Simulation summary

With r2SCAN meta-GGA, we obtain for rock-salt SnTe (space group No. 225) a volume of 32.3 Å³/atom. Experiment gives it a volume of 31.11 Å³/atom (diffraction). With PET-MAD-S 1.6+D3(BJ) (machine-learned potential), we obtain for Cd4SSeTe2 (space group I-4) an elastic constant C44 of 20.25 GPa, a highest zone-centre vibration of the computed cell of 256.0 cm⁻¹, a Poisson's ratio (Hill average) of 0.366, a longitudinal speed of sound in a polycrystal of 3.408 km/s, a transverse speed of sound in a polycrystal of 1.568 km/s and an elastic Debye temperature of 168.6 K. With GGA-PBEsol, we obtain for rhombohedral Co4Fe (space group No. 166) a magnetic moment of 1.77 μB/atom. In experiments on Fe0.2Co0.8 (alloy), the saturation moment per atom is 1.95 μB. Calculations on orthorhombic Ni3Pd3V2 (space group No. 47) (SL with (m, n) = (1, 1)) with r2SCAN meta-GGA yield a volume of 12.7 Å³/atom. With r2SCAN meta-GGA, we obtain for hexagonal PbSnZr6 (space group No. 187) (SL with (m, n) = (1, 1)) a calculated band gap of 0.00 eV. Calculations on Cu2C2N2SeS (space group Pm) (3 + 3 superlattice) with HSE06 hybrid DFT yield a density of 3.142 g/cm³, a mean distance to the nearest neighbour of 1.495 Å, a lattice constant a of 5.993 Å, a lattice constant b of 12.02 Å, a lattice constant c of 6.916 Å and a β of the conventional cell of 112.5 °. Calculations on NbPt (space group Pmma) with RPA@r2SCAN yield a formation energy of -0.69 eV/atom. With SevenNet-0 (machine-learned potential), we obtain for orthorhombic CrFeIr2 (space group No. 25) (SL with (m, n) = (1, 1)) a volume of 13.0 Å³/atom. With GGA-PBEsol, we obtain for trigonal Ca3OSn2Sr3 (space group No. 164) (SL with (m, n) = (2, 2)) (remark: doubtful: the average over energy may be far from the value at the Fermi level itself, and can even change the other way) a density of states within about 0.4 eV of the Fermi level of 0.329 states/eV per atom. Calculations on tetragonal HfNNb2 (space group No. 129) with PET-OMAD-S (machine-learned potential) yield a volume of 14.7 Å³/atom. With GGA-PBEsol, we obtain for orthorhombic AgCdFeNiZn4 (space group No. 25) (SL with (m, n) = (2, 2)) a volume of 13.9 Å³/atom. Calculations on orthorhombic FePd5 (space group No. 65) with GGA-PBEsol yield a formation energy of -0.08 eV/atom. Calculations on orthorhombic As4Ba2CrNi2W (space group No. 21) (SL with (m, n) = (1, 1)) with GGA-PBEsol yield a formation energy of -0.57 eV/atom. With SCAN, we obtain for ZnCdTi2O6 (space group R3) (1 + 1 superlattice) (remark: doubtful: it includes the strain energy of another functional's geometry) a formation energy of -2.62 eV/atom. Calculations on Co4ZrTiSi4 (space group P4/mmm) (1 + 1 superlattice) with GGA-PBEsol yield a formation energy of -0.79 eV/atom. Calculations on TaTiIr2Rh2Zn2 (space group P-4m2) (1 + 1 superlattice) with DFT-LDA (remark: doubtful: it includes the strain energy of another functional's geometry) yield a formation energy of -0.66 eV/atom.